Calculated properties

We ran GGA-PBEsol on K<sub>2</sub>CrO<sub>4</sub> (potassium chromate(VI)) (Pnma) (remark: the highest polar mode's) and found that its TO phonon at Γ is 958 cm⁻¹. When C40 CrSi2 (P6222) is calculated with revTPSS, the calculated least direct gap is 0.65 eV. When it is measured, the smallest direct gap is 0.67 eV (optical absorption). We ran HSEsol on VOCl (Pmmn) and found that its energy of formation is -2.35 eV/atom. When it is measured, the formation enthalpy is -607 kJ/mol, or -2.097 eV/atom (298.15 K). When A15 Ti3Ir (Pm-3n) is calculated with LAK, the energy of formation is -0.62 eV/atom. When CuNb3O8 (P21/c) (on the r2SCAN structure) is calculated with r²SCAN0, the calculated band gap is 2.60 eV. Experimentally, it has a band gap of 1.3 eV (300 K). We ran PET-MAD, harmonic, on a structure that the potential relaxed and DFT didn't on zinc-blende ZnTe and found that its TO phonon at Γ is 180 cm⁻¹. Experiment gives it a zone-centre TO phonon of 5.47 THz. When D024 TiNi<sub>3</sub> is calculated with MS2, the volume is 11.3 Å³/atom. In the lab, it shows a volume of 11.67 Å³/atom (diffraction). We ran PBE+D3 on C15 Laves phase CeIr<sub>2</sub> and found that its lattice constant a is 7.550 Å. Experimentally, CeIr2 (Fd-3m) has a = 7.571 Å (C15 Cu2Mg type).